DFT results

| compound | space group | measured | functional | atomic volume [Å³/atom] |
|---|---|---|---|---|
| rock-salt cerium(III) nitride | - | volume = 15.73 Å³/atom (diffraction) | DFT-PBEsol | 15.5 |
| Rb3Mo2Cl9 | R3m | Rb3Mo2Cl9 (P63/mmc): volume = 27.00 Å³/atom (diffraction) | r²SCAN+U+rVV10 | 27.1 |
| Cu2Mn4Se5 | Cm | - | DFT-r2SCAN | 22.8 |
| K3MoAsF5 | C2/m | - | r²SCAN+U | 20.0 |
| Mn(HPO4)(OH) | Cc | Mn(HPO4)(OH) (C2/c): volume = 9.05 Å³/atom (4 K, diffraction) | r²SCAN+U+rVV10 | 9.6 |
| MgNi11H6 | P-3m1 | - | DFT-PBE | 8.2 |
| Ba3HfRe2O9 | P4/mmm | - | DFT-r2SCAN | 13.8 |
| Cs2Be3TeS3 | Cc | - | r²SCAN+rVV10 | 23.7 |
| TiVB4 | I-4m2 | - | DFT-r2SCAN | 8.1 |
| BaSm2PtO5 | P4/mbm | volume = 14.64 Å³/atom (diffraction) | DFT-PBE | 15.0 |
| TaNbC | P3m1 | - | rev-vdW-DF2 | 13.9 |
| RbMnCrSe2 | I-4m2 | - | DFT-r2SCAN | 24.9 |
| Sr3Al2Ge3 | P-62m | - | DFT-r2SCAN | 27.7 |
| MgCu2-type cerium dialuminide | - | volume = 21.74 Å³/atom (diffraction) | DFT-PBE | 21.0 |
| InIBr2 | C2/m | - | HSEsol | 35.1 |
| SrRh3Pt2 | P6/mmm | - | DFT-r2SCAN | 17.9 |
| orthorhombic perovskite CaVO3 | - | - | DFT-r2SCAN | 10.7 |
| Li3Ni3ReO8 | R-3m | - | r²SCAN+U | 9.9 |
| Cs2TiTe3 | Cmcm | - | DFT-PBE | 44.1 |
| AgCuBr2 | P4/nmm | - | r²SCAN+rVV10 | 23.6 |
| B4CN3 | P-43m | - | DFT-r2SCAN | 6.1 |
| CuCdPS4 | I-4 | - | DFT-r2SCAN | 21.9 |
| K2ZrSiO5 | Pnma | - | DFT-r2SCAN | 13.9 |
| K2(BF4)F | P-421m | - | DFT-r2SCAN | 17.8 |
| Cs3Au2I | Cmmm | - | r²SCAN+rVV10 | 40.5 |
| TlTaS3 | P63mc | TlTaS3 (Pnma): volume = 22.97 Å³/atom (diffraction) | r²SCAN+rVV10 | 24.4 |
| Pr2BC | C2/m | - | r²SCAN+rVV10 | 22.4 |
| diiron trioxide (Fe2O3) | Pnnm | Fe2O3 (R-3c): volume = 10.04 Å³/atom (diffraction) | r²SCAN+U | 12.9 |
| La3Sn2Si | Cmcm | - | DFT-r2SCAN | 30.2 |
| Rb3V(O2)4 | I-42m | - | r²SCAN+U | 15.9 |
| Cs2AgAlF6 | R-3m | - | DFT-r2SCAN | 17.4 |
| LiCd13Ti6Cl38 | P1 | - | r²SCAN+U+rVV10 | 24.2 |